| crystal | space group | case | experiment | method | result |
|---|---|---|---|---|---|
| CsKAu₂F₈ | Imm2 | lattice fixed to that of CsRbAu₂F₈ | - | LDA | calculated E_g (direct) 2.500 eV |
| Zr3N4 | R-3m | - | Zr3N4 (cubic (c-Zr3N4), I-43d): band gap = 1.6 eV | HSE06 | calculated E_g (direct) 2.094 eV |
| zircon LuVO₄ | - | uniaxial [110] strain of +1% | unstrained LuVO4 (I41/amd): band gap = 3.8 eV (single crystal) | DD-RSH-CAM+SOC | calculated E_g (direct) 6.085 eV |
| CdMgSSe | R3m | - | - | r2SCANh | calculated E_g (direct) 2.286 eV |
| Cs2HfBr2I4 | C2/m | on the lattice of Tl2HfBr2I4 | - | HSE06 | calculated E_g (direct) 3.116 eV |
| Ga₃PAs₂ | I-4m2 | (001) plane strained biaxially by +2.4%, remaining dimensions unchanged | - | LMBJ | calculated E_g (direct) 1.498 eV |
| ordered SnS₁.₂₅Se₀.₇₅ | Pm | - | SnS1.25Se0.75 (alloy, P-3m1): optical gap = 1.71 eV (300 K, piezoreflectance) | r2SCAN+D3(BJ)-ATM+SOC | calculated E_g (direct) 1.329 eV |
| Ag2ZnSnS4 | I-42m | +1.5% biaxial strain in the (001) plane | - | GW (G0W0@r2SCAN) | calculated E_g (direct) 1.289 eV |
| LiZrRhSn | F-43m | -2.25% biaxial strain in the (001) plane | - | TPSSh | calculated E_g (direct) 2.126 eV |
| Al₃As₂Bi | Imm2 | - | - | r²SCAN | calculated E_g (direct) 0.994 eV |
| SnTe | Cmc2₁ | - | SnTe (NaCl type, Fm-3m): band gap = 0.3 eV | LDA | calculated E_g (direct) 0.684 eV |
| Cu₂InGaS₄ | I-4 | +1.8% shear, axes [001] and [110] | - | HSE06 | calculated E_g (direct) 1.692 eV; E_strained − E_unstrained 0.910 meV per atom; shear stress 0.800 GPa |
| Rb₂Na₂HgP₂ | R-3m | - | - | HSE06 | calculated E_g (direct) 1.509 eV |
| Cd₂InAl₃O₈ | R-3m | - | - | HSE06 | calculated E_g (direct) 3.741 eV |
| ordered ZnS₀.₂₅Te₀.₇₅ | R3m | - | - | HSE06 | calculated E_g (direct) 1.387 eV |
| RbLi2AsBr6 | R-3 | - | - | PBE0 | calculated E_g (direct) 4.717 eV |
| InAu2AsS4 | P1 | - | - | sX-LDA | calculated E_g (direct) 1.848 eV |
| Au₂InBS₄ | I-4 | - | - | HSE06 | calculated E_g (direct) 1.309 eV |
| Na₂HgSe₂ | I4/mmm | (001) plane strained biaxially by -0.8% | - | optB88-vdW | calculated E_g (direct) 1.352 eV |
| GaAl2Sb3 | C2221 | - | - | mBJ | calculated E_g (direct) 1.511 eV |
| Hf₂TiRu₃Fe₃Ge₃ | Imm2 | - | - | r²SCAN | calculated E_g (direct) 0.383 eV |
| ordered Mg₀.₄Zn₀.₆O | I4/mmm | - | Mg0.4Zn0.6O (alloy, wurtzite, P63mc): optical gap = 4.35 eV (film, 298 K, approximate, excitonic absorption edge, barrier layers, optical transmittance) | r²SCAN | calculated E_g (direct) 3.524 eV |
| LaSF | R-3m | - | LaSF (P4/nmm): band gap = 2.71 eV (powder, diffuse reflectance) | LDA (VWN) | calculated E_g (direct) 2.962 eV |
| Li₃PSe₄ | Pmn2₁ | - | - | LDA | calculated E_g (direct) 1.869 eV |
| Cs₂K₂Cd₂Te₃Se | C2 | - | - | DD-RSH-CAM | calculated E_g (direct) 1.958 eV |
| Ca₃WO₆ | C2/m | uniaxial [100] strain of +3% | - | PBEsol | calculated E_g (direct) 3.086 eV |
| LiSr₂AgO₄ | P4/mmm | - | - | mBJ | calculated E_g (direct) 1.983 eV |
| Ga₂Al₃P₃As₂ | Imm2 | lattice fixed to that of Ga₂Al₃P₃Sb₂ | - | HSE06 | calculated E_g (direct) 2.083 eV |
| Al3NAs2 | I-4m2 | at 16 GPa | - | HSE06 | calculated E_g (direct) 1.531 eV |
| K2HfBr6 | C2/m | on the lattice of Tl2HfBr6 | - | LDA | calculated E_g (direct) 3.030 eV |
| CaHfIrAl | F-43m | - | - | HSE06 | calculated E_g (direct) 2.317 eV; median energy of optical transitions 3.502 eV |
| GaAlSe₃ | R3c | - | - | r²SCAN | calculated E_g (direct) 0.798 eV |